Calculated properties

Task: estimate the LAK result for the (10-11) surface of TiO2 [P6222] (7.8 Å film).
Answer: EA 4.36 eV
Experiment gives TiO2 (phase not stated) an electron affinity of 4.1 eV.

Task: estimate the PBE result for Cl incorporated on the O sublattice (Cl<sub>O</sub>) (site 1 of 3) in trigonal ScLuAl<sub>2</sub>O<sub>6</sub> [P-3m1] (site fraction 1/18).
Answer: substitutional energy 5.60 eV

Task: estimate the PET-MAD-S 1.6 (machine-learned potential) result for the (11-20) surface plane of trigonal MoSi<sub>3</sub>C<sub>4</sub> [P3m1] (6.2-Å-thick slab).
Answer: surface formation energy 2.44 J m⁻²

Q: What does HSE06 give for the (11-20) surface plane of rhombohedral MgSnCS [R3m] (5.7-Å-thick slab)?
A: The VBM depth below vacuum is 3.81 eV.

Q: What does HSE06@PBE give for trigonal ordered Hf<sub>0.75</sub>Zr<sub>0.25</sub>Se<sub>2</sub> [P-3m1]?
A: The theoretical direct band gap is 1.106 eV.

Task: estimate the PW91 result for As incorporated on the Te sublattice (As<sub>Te</sub>) (site 5 of 5) in monoclinic ordered Hg<sub>0.8</sub>Zn<sub>0.2</sub>Te [Cm] (site fraction 1/15) (remark: doubtful: it includes the strain energy of another functional's geometry).
Answer: substitutional energy 0.63 eV

Q: What does PBEsol give for trigonal Mg<sub>3</sub>ZnCd<sub>2</sub>S<sub>3</sub>Se<sub>3</sub> [P31m]?
A: The electron effective mass m* is 0.15 m_0.

Task: estimate the PBE0 result for the (11-20) surface plane of rhombohedral ordered ZnS<sub>0.4</sub>Te<sub>0.6</sub> [R3m] (8.2-Å-thick slab).
Answer: VBM depth below vacuum 6.30 eV

Q: What does PBEsol give for the (101) surface of Hf4NiP [P4/mcc] (4.0 Å film)?
A: The surface formation energy is 2.01 J m⁻².

Task: estimate the HSE06 result for half-Heusler LiCdAs [F-43m].
Answer: theoretical E<sub>gap</sub> 0.64 eV

Task: estimate the WC result for the (11-20) surface plane of rhombohedral ordered Sc<sub>0.5</sub>Al<sub>0.5</sub>N [R-3m] (9.2-Å-thick slab).
Answer: theoretical E<sub>gap</sub> 0.92 eV

Task: estimate the LDA result for the (11-20) surface plane of trigonal In<sub>3</sub>NP<sub>2</sub> [P3m1] (7.9-Å-thick slab).
Answer: VBM depth below vacuum 5.38 eV

Q: What does r2SCAN give for the (001) surface plane of MnP-type nickel monosilicide (11.2-Å-thick slab)?
A: The DOS within ~0.2 eV of E<sub>F</sub> is 0.365 states/eV per atom.

Task: estimate the EAM (force field) result for the (11-20) surface plane of elemental ruthenium (Ru) (6.8-Å-thick slab).
Answer: surface formation energy 3.16 J m⁻²

Q: What does PET-MAD-S 1.6 (machine-learned potential) give for InGaS3 [R32]?
A: The frequency of the lowest Γ-point optical mode (negative values denote imaginary frequencies) is 63.99 cm^-1.

Task: estimate the r2SCAN result for monoclinic magnesium titanium trioxide (MgTiO<sub>3</sub>) [C2/m].
Answer: hole effective mass (harmonic mean over directions) 2.294 m_0

Q: What does LDA give for tetragonal Sr<sub>2</sub>ZrMnO<sub>6</sub> [P4/mmm]?
A: The theoretical E<sub>gap</sub> is 0.00 eV.

Q: What does PBE give for the (11-20) surface plane of CuPt-type GaAs<sub>0.5</sub>Sb<sub>0.5</sub> (6.3-Å-thick slab)?
A: The theoretical direct band gap is 0.548 eV.
As measured, bulk GaAs0.5Sb0.5 (alloy, F-43m) has a band gap of 0.81 eV.

Q: What does PBEsol give for the (11-20) surface plane of hexagonal CaCdGeP<sub>2</sub> [P6<sub>3</sub>mc] (4.0-Å-thick slab)?
A: The VBM depth below vacuum is 4.42 eV.

Task: estimate the PBEsol+D3(BJ) result for the (110) surface plane of indium monophosphide (InP) (8.3-Å-thick slab).
Answer: EA 3.98 eV
Experimentally, it has an electron affinity of 4.4 eV ((110) face, derived from the photoelectric threshold).

Q: What does r2SCAN give for a neutral Cd-site vacancy (V<sub>Cd</sub>) in monoclinic ordered CdAs<sub>0.5</sub>P<sub>1.5</sub> [C2] (vs. pure elements, 24 atoms/cell) (remark: doubtful: it includes the strain energy of another functional's geometry)?
A: The formation energy is 2.62 eV.

Q: What does SCAN give for rock-salt MgSe [Fm-3m]?
A: The electron effective mass m* is 0.30 m_0.

Q: What does PBEsol give for Al substituting for Ge (site 2 of 3) in Ge3Si3N8 [Pm] (1 in 6)?
A: The a is 7.845 angstrom, the cell length b is 2.990 angstrom, the lattice parameter c is 7.846 angstrom, the mean dopant-site bond length (CN = 4) is 1.829 angstrom and the relative change in mean atomic volume is 0.332 %.

Q: What does LDA give for orthorhombic AgGaOS [Pmm2] (remark: doubtful)?
A: The DOS within ~0.4 eV of E<sub>F</sub> is 0.118 states/eV per atom.

Task: estimate the LDA result for Mn incorporated on the Cd sublattice (Mn<sub>Cd</sub>) in wurtzite cadmium monosulfide (Mn doping level: 12.5%).
Answer: a 4.052 angstrom, lattice parameter c 6.610 angstrom, mean dopant-site bond length (CN = 4) 2.355 angstrom and relative change in mean atomic volume -2.508 %

Task: estimate the PBE result for the (100) surface plane of polar orthorhombic hafnium(IV) oxide [Pca2<sub>1</sub>] (10.4-Å-thick slab) (remark: doubtful: it includes the strain energy of another functional's geometry).
Answer: surface formation energy 1.19 J m⁻²

Task: estimate the PBEsol result for a 2D form of Al<sub>3</sub>GaTe<sub>2</sub>SeS (remark: doubtful).
Answer: VBM depth below vacuum 5.64 eV

Task: estimate the PET-OMAD-S (machine-learned potential) result for Heusler TiAlRu2 [Fm-3m].
Answer: formation energy per atom -0.77 eV per atom

Q: What does LAK give for a sheet of 12R-PbI2 [R-3m] (3 layers)?
A: The theoretical direct band gap is 2.897 eV.
In the lab, PbI2 (P63mc) shows an optical gap of 2.58 eV (nanostructure, 3 layers, 3 nm, 4 K, exciton photoluminescence peak wavelength).

Task: estimate the PET-OMat-S (machine-learned potential) result for a neutral H interstitial defect (H<sub>i</sub>) in tetragonal Hf<sub>2</sub>ZrTiO<sub>8</sub> [I-4] (vs. pure elements, 24 atoms/cell).
Answer: formation energy 1.77 eV

Q: What does PW91 give for the (11-20) surface plane of hexagonal NbMoN<sub>2</sub> [P-6m2] (5.9-Å-thick slab)?
A: The WF is 3.75 eV.

Task: estimate the PET-OMAD-S (machine-learned potential) result for rhombohedral ZrSiC<sub>2</sub> [R3m].
Answer: frequency of the lowest Γ-point optical mode (negative values denote imaginary frequencies) 141.6 cm^-1